Calculated properties

Within DFT (PBEsol), GeHf3O8 (P312) is found to have a calculated bandgap of 4.63 eV.
Within GFN1-xTB (tight binding), chlorargyrite (silver chloride) (at 2 GPa) is found to have a volume of 21.1 Å³ per atom. Experimentally, AgCl (Fm-3m) at ambient pressure has a volume of 21.33 Å³/atom (diffraction).
W3AlC2 (P6_3/mmc) was studied in DFT (PBEsol), where its heat of formation equals 0.08 eV per atom.
rutile hafnium oxide was studied in B3LYP, where its calculated minimum direct energy gap equals 5.834 eV. Experiment gives HfO2 (monoclinic, P21/c) a smallest direct gap of 5.61 eV (powder, 300 K, diffuse reflectance).
KNaH4N2 (Pm) was studied in DFT (PBE), where its volume equals 13.0 Å³ per atom.
MnZrO3 (R3c) ((0001) in-plane biaxial strain of -3%) was studied in DFT (PBE), where its volume equals 11.9 Å³ per atom.
K4Br3Cl (Im-3m) was studied in MACE-MPA-0 (machine-learned potential), where its volume equals 31.9 Å³ per atom.
Within MACE-MPA-0 (machine-learned potential), FeCoAl2As2 (R-3m) ((11-20) in-plane biaxial strain of +1%) is found to have a volume of 15.2 Å³ per atom.